Computed values

Ni4 O5 Zn1 (Immm, no. 71), (001) in-plane biaxial strain of -0.75%
functional: GGA-PBEsol
volume: 8.9 A^3/atom

CdMnSe2 (P3m1)
functional: DFT-LDA
volume: 25.6 A^3/atom

HfZrTaN3 (P3m1), at 20 GPa
functional: r2SCAN meta-GGA
volume: 10.7 A^3/atom

HfZrW4 (F-43m)
functional: PET-OMat-S (machine-learned potential)
volume: 18.6 A^3/atom

Co2Ni2CuPd (P3m1), +2% uniaxial strain along [0001]
functional: GGA-PBE
volume: 12.1 A^3/atom

Zr5SiN8 (R-3m)
functional: PET-OMat-S (machine-learned potential)
volume: 12.9 A^3/atom

Nb2 O8 Ta1 V1 (P2/m, no. 10), -1% [100] uniaxial strain
functional: MACE-MPA-0 (machine-learned potential)
volume: 12.1 A^3/atom

Cu2 Ga1 O4 Sc1 (P$\bar{3}$m1, no. 164)
functional: PBE+U
volume: 12.3 A^3/atom

SrZn2As2 (P-3m1)
functional: r²SCAN+D3(BJ)
volume: 21.9 A^3/atom

Ca2 I1 P1 (R$\bar{3}$m, no. 166)
functional: PBE+D3
volume: 29.1 A^3/atom
measured: volume 29.75 Å³/atom (diffraction)

tetragonal tungsten silicide, -2% [001] uniaxial strain
functional: GGA-PBEsol
volume: 13.2 A^3/atom
measured: unstrained WSi2 (I4/mmm): volume 13.48 Å³/atom (diffraction)

YTaO4 (P-4m2), at 5 GPa
functional: GGA-PBE
volume: 11.4 A^3/atom
measured: YTaO4 (P2/c) at ambient pressure: volume 12.22 Å³/atom (diffraction)

CaF2-type cobalt disilicide
functional: r2SCAN meta-GGA
volume: 12.5 A^3/atom
measured: volume 12.87 Å³/atom (diffraction)

Cd5 Ga3 (Pmmm, no. 47), (010) in-plane biaxial strain of +1%
functional: GGA-PBEsol
volume: 20.3 A^3/atom

zinc-blende gallium(III) antimonide (F$\bar{4}$3m, no. 216)
functional: GGA-PBE
volume: 30.0 A^3/atom

MgZn3O4 (Pm), -0.75% biaxial strain in the (010) plane
functional: r2SCAN meta-GGA
volume: 11.7 A^3/atom

alpha-quartz SiO2 (P3221)
functional: rigid-ion Morse (force field)
volume: 12.7 A^3/atom
measured: volume 12.56 Å³/atom (diffraction)

Nb1 O6 Ru1 Sr2 (I4/m, no. 87), (001) in-plane biaxial strain of +0.75%
functional: MACE-MPA-0 (machine-learned potential)
volume: 13.2 A^3/atom

alpha-elemental iron
functional: GGA-PBEsol
volume: 10.8 A^3/atom
measured: volume 11.64 Å³/atom (10 K, diffraction)

As3 In5 P2 (R3m, no. 160)
functional: SevenNet-0 (machine-learned potential)
volume: 28.2 A^3/atom

galena (PbS) (Fm-3m), started as Pmmn
functional: GGA-PBEsol
volume: 25.7 A^3/atom
measured: volume 25.91 Å³/atom (150 K, diffraction)

La5 O9 Sc1 (Cm, no. 8)
functional: r2SCAN meta-GGA
volume: 16.0 A^3/atom

WHfSi2O8 (Imm2), -1% biaxial strain in the (001) plane
functional: r2SCAN meta-GGA
volume: 9.6 A^3/atom

Ag1 Cu1 Pd1 Sn1 (Pm, no. 6)
functional: vdW-DF-cx
volume: 16.3 A^3/atom

cubic strontium difluoride (Fm$\bar{3}$m, no. 225)
functional: r²SCAN+D3(BJ)-ATM
volume: 16.1 A^3/atom
measured: volume 15.54 Å³/atom (diffraction)

Sr2SbNbO6 (Pmm2)
functional: MACE-MPA-0 (machine-learned potential)
volume: 17.8 A^3/atom

gamma-titanium monohydride (P4$_2$/mmc, no. 131), (001) in-plane biaxial strain of +1.2%
functional: r2SCAN meta-GGA
volume: 10.1 A^3/atom

KCaWNbO6 (F-43m), at 7.5 GPa
functional: GGA-PBE
volume: 12.3 A^3/atom

Ni21B6Pb2 (Fm-3m)
functional: GGA-PBE
volume: 10.4 A^3/atom

Bi2 Fe1 O6 Sc1 (R3, no. 146), -1.5% [0001] uniaxial strain
functional: GGA-PBEsol
remark: not the ground state
volume: 12.8 A^3/atom

Bi (C2/m)
functional: GGA-PBEsol
volume: 32.4 A^3/atom
measured: Bi (R-3m): volume 34.99 Å³/atom (4 K, diffraction)

Se5 Sn1 Zn4 (R$\bar{3}$m, no. 166)
functional: MACE-MPA-0 (machine-learned potential)
volume: 20.8 A^3/atom